First-principles data

NaMnPO5 [P-1] by r²SCAN → lattice constant a 5.265 Å, lattice constant b 5.266 Å, lattice constant c 6.803 Å, density 3.796 g/cm³, mean distance to the nearest neighbour 1.686 Å, shortest distance from P to its first shell of neighbours 1.539 Å
Cs2NaMnH6 [#164], -3% biaxial strain in the (0001) plane by PBEsol → lattice constant a 5.990 Å, lattice constant c 5.589 Å, density 3.345 g/cm³, mean distance to the nearest neighbour 1.999 Å, shortest distance from Cs to its first shell of neighbours 3.022 Å, longest distance from Cs to its first shell of neighbours 3.029 Å
double perovskite La2ZnIrO6 by r²SCAN → lattice constant a 5.586 Å, lattice constant b 5.749 Å, lattice constant c 9.636 Å, density 8.282 g/cm³, mean distance to the nearest neighbour 2.109 Å, β of the conventional cell 125.1 °; vs expt.: a = 5.59, b = 5.698 Å (powder XRD, on the paper's own axes)
Mo2SnC [#160] by r²SCAN → lattice constant a 3.165 Å, lattice constant c 20.39 Å, density 9.087 g/cm³, mean distance to the nearest neighbour 2.331 Å